compound & space group & system & method & remark & result & expt. \\
\hline
Sr2HfSnO6 & I4/m & - & DFT-LDA & - & calculated energy band gap 4.2 eV & - \\
Ruddlesden–Popper Ti$_{2}$Sr$_{3}$O$_{7}$ & I4/mmm, tetragonal & - & AM05 & - & direction-averaged hole mass m$_{h}$ (harmonic mean) 1.374 mₑ & - \\
orthorhombic ordered Si$_{0.5}$Ge$_{0.5}$ & Pmma, orthorhombic & +2% equibiaxial strain in (010) & GGA-PBEsol & without LO-TO splitting & highest-frequency Γ mode without LO–TO splitting 453 cm-1 & Si0.5Ge0.5 (diamond-type random alloy, Fd-3m): highest zone-centre phonon 490 cm⁻¹ (film, 300 K, Raman scattering) \\
ordered In$_{0.25}$Ga$_{0.25}$Al$_{0.5}$P & Cm, monoclinic & - & DFT-LDA & - & direction-averaged hole mass m$_{h}$ (harmonic mean) 0.261 mₑ & - \\
tetragonal intermetallic Ni$_{3}$Al$_{2}$ & P4/mmm, tetragonal & +1.5% equibiaxial strain in (001) & GGA-PBE & - & net magnetization 0.0 μ_B/atom & - \\
tetragonal cadmium tin oxide (CdSn$_{5}$O$_{6}$) & P4mm, tetragonal & - & rev-vdW-DF2 & - & E$_{form}$ -1.3 eV per atom & - \\
bcc niobium & - & +2% equibiaxial strain in (001) & optB88-vdW & - & atomic volume 19 Å³/atom & unstrained Nb (Im-3m): volume 18.56 Å³/atom (diffraction) \\
tetragonal strontium aluminum titanium oxide (SrAl$_{2}$TiO$_{6}$) & P4/mmm, tetragonal & - & GGA-PBE & - & direction-averaged hole mass m$_{h}$ (harmonic mean) 0.627 mₑ & - \\
Ga3Al5N8 & P3m1 & P3m1 order with 38% unlike pairs & HSE06@PBE & - & calculated lowest direct bandgap 4.445 eV & - \\
tetragonal lanthanum palladium germanide (LaPd$_{2}$Ge$_{2}$) & I4/mmm, tetragonal & - & DFT-LDA & doubtful: it includes the strain energy of another functional's geometry & E$_{form}$ -0.9 eV per atom & - \\
tetragonal barium tin lead oxide (Ba$_{2}$SnPbO$_{6}$) & P4/mmm, tetragonal & at 10 GPa & PBE+D3 & - & atomic volume 14 Å³/atom & - \\
Ir3CrO6 & Cmmm & - & r²SCAN & - & net magnetization 0.0 μ_B/atom & - \\